1. K2TlGaSe6 (Cm, monoclinic): DFT-LDA calculated band gap 0.3 eV
2. bct In: HSE03 calculated band gap 0.0 eV [experiment: band gap 0 eV (a metal, no gap)]
3. Ti4Ru4C3N (I4mm, tetragonal): HSE06 hybrid DFT calculated band gap 0.0 eV
4. AgCu2Ga (P4/mmm, tetragonal): HSE06 hybrid DFT (remark: doubtful: it relaxed to a cell whose proportions differ from the given one's by over 8%) calculated band gap 0.0 eV
5. downeyite (SeO2): GW (G0W0 from r²SCAN) calculated band gap 5.6 eV
6. K5H4F (Immm, orthorhombic): r²SCANh calculated band gap 4.7 eV
7. NbZn2 (P6/mmm, hexagonal): HISS+SOC calculated band gap 0.0 eV
8. In2O3 (P63/mmc), at 4 GPa: HSE06 hybrid DFT calculated band gap 2.3 eV [experiment: In2O3 (Ia-3) at ambient pressure: band gap 2.93 eV (single crystal, photoelectron spectroscopy)]